DFT results

[PBE] TaNb5C6 (R32), at 3 GPa: mean atomic volume = 11 Å^3/atom
[r2SCAN] In3AlO6 (R32), R3 order with 38% unlike pairs (remark: doubtful: it includes the strain energy of another functional's geometry): energy relative to the R3 ordering with 50% unlike pairs = 3.521 meV/atom
[PBEsol] Al3InP4 (P-43m), -0.5% biaxial strain in the (001) plane: average electron effective mass = 0.46 mₑ
[PBE+D3(BJ)] GaAs (P6_3/mmc): mean atomic volume = 19 Å^3/atom; vs lab value: GaAs (F-43m): volume 22.59 Å³/atom (diffraction)
[PBEsol] La2Sn2O7 pyrochlore, -3% biaxial strain in the (001) plane: calculated density = 7.038 g/cm^3, average distance from each atom to its closest neighbor = 2.123 angstrom, minimum first-shell distance around La = 2.292 angstrom, largest La–ligand distance in the first coordination shell = 2.602 angstrom, strain perpendicular to the (001) plane = 2.735 %
[PET-OMat-S (machine-learned potential)] Si4CGe3 (Amm2), +1.6% uniaxial strain along [010], other dimensions held: E(ε) − E(0) = 2.747 meV/atom, axial stress under uniaxial loading (tensile positive) = 2.864 GPa
[GFN1-xTB (tight binding)] InGa2PAs2 (P3m1), +1% uniaxial strain along [11-20] (remark: without LO-TO splitting): highest optical phonon frequency at Γ = 332 cm-1
[PBE+D3(BJ)] WMoS2Se2 (P-6m2), -1% biaxial strain in the (0001) plane: theoretical band gap = 0.8 eV; vs lab value: WMoS2Se2 (alloy, P63/mmc): optical gap 1.74 eV (nanostructure, UV-Vis absorbance)
[GFN1-xTB (tight binding)] InGa2AlP4 (Cm), +2% biaxial strain in the (010) plane: E(ε) − E(0) = 7.697 meV/atom, average of the two in-plane principal stresses (tension taken as positive) = 2.652 GPa
[MACE-MPA-0 (machine-learned potential)] Mn2Fe3Ni7 (Fmmm): mean atomic volume = 11 Å^3/atom
[GFN1-xTB (tight binding)] wurtzite GaN, -1% biaxial strain in the (0001) plane (remark: without LO-TO splitting): highest optical phonon frequency at Γ = 465 cm-1; vs lab value: unstrained GaN (P63mc): highest zone-centre phonon 692 cm⁻¹ (300 K, inelastic x-ray scattering)
[GW (G₀W₀@PBE)] LuGaO3 (P3m1), -3.6% biaxial strain in the (0001) plane, other dimensions held (remark: doubtful): theoretical minimum vertical band gap = 0.669 eV
[r²SCAN+rVV10] W2MoS5Se, nanosheet (remark: doubtful): electron affinity = 4.2 eV
[PBE+D3(BJ)] NbMo2ReS8 (P-6m2), +0.8% biaxial strain in the (0001) plane (remark: doubtful): maximum local spin moment = 0.396 Bohr magnetons
[r2SCAN] PtGa4 (Fmmm): mean atomic volume = 18 Å^3/atom
[PBEsol] B4N3As (Pmm2): calculated density = 4.407 g/cm^3, average distance from each atom to its closest neighbor = 1.647 angstrom, lattice constant a = 2.748 angstrom, lattice parameter b = 5.637 angstrom, lattice constant c = 3.897 angstrom, average nearest-neighbor distance at the 4-coordinate As site = 1.937 angstrom
[PBEsol] Cd4Rh2HgSi (R3m) (remark: doubtful: it includes the strain energy of another functional's geometry): heat of formation = 0.0 eV per atom
[PBEsol] La2LuAlO6 (C2/m), -3.6% uniaxial strain along [010]: average electron effective mass = 1.16 mₑ
[PBEsol] Sn2GeSiO8 (Cmmm) (remark: without LO-TO splitting): highest optical phonon frequency at Γ = 801 cm-1
[PBE] Sr2HfRuO6 (C2/m): heat of formation = -2.6 eV per atom
[PET-OMat-S (machine-learned potential)] Cd2SeTe (R3m), +3% biaxial strain in the (0001) plane, other dimensions held (remark: without LO-TO splitting): highest optical phonon frequency at Γ = 153 cm-1
[HSE06@PBE] GeSiO4 (C2221), +2% uniaxial strain along [001], other dimensions held: theoretical band gap = 6.1 eV
[PBE] Ag3Bi2SbS6 (P-3m1), at 1.5 GPa: mean atomic volume = 22 Å^3/atom
[PET-OMAD-S (machine-learned potential)] TaRuAgAl (F-43m): heat of formation = -0.1 eV per atom
[PBEsol] SbVSe4, nanosheet, -0.8% uniaxial strain in its plane, at right angles to a shortest lattice vector: in-plane strain perpendicular to the loading direction = 0.810 %
[HSE06@PBE] In3Ga2N5 (Cm), +1.5% uniaxial strain along [010]: theoretical minimum vertical band gap = 1.136 eV
[PBE] Mn2FeCo3Ni6 (Pmm2), +0.8% biaxial strain in the (001) plane: lattice constant a = 3.575 angstrom, lattice parameter b = 3.578 angstrom, lattice constant c = 10.62 angstrom, calculated density = 8.497 g/cm^3, average distance from each atom to its closest neighbor = 2.499 angstrom, minimum first-shell distance around Mn = 2.491 angstrom
[PBE0@PBE] MgAl4ZrN6 (Cm): theoretical band gap = 5.5 eV
[CHGNet 0.3.0 (machine-learned potential)] WSiC2 (P6_3mc), -3% uniaxial strain along [11-20]: E(ε) − E(0) = 5.322 meV/atom, axial stress under uniaxial loading (tensile positive) = -5.030 GPa
[PBE] SrZrGaSb (Amm2), +2% uniaxial strain along [100]: density of electronic states g(E) within roughly 0.2 eV on either side of the Fermi level = 0.608 states/eV per atom, ⟨v_F⟩ = 3.585 10⁵ m/s
[PBEsol] BiSbCl6, sheet: VBM depth below vacuum = 7.1 eV
[r²SCAN+rVV10] HfZrTi2Cr8 (P3m1): theoretical band gap = 0.0 eV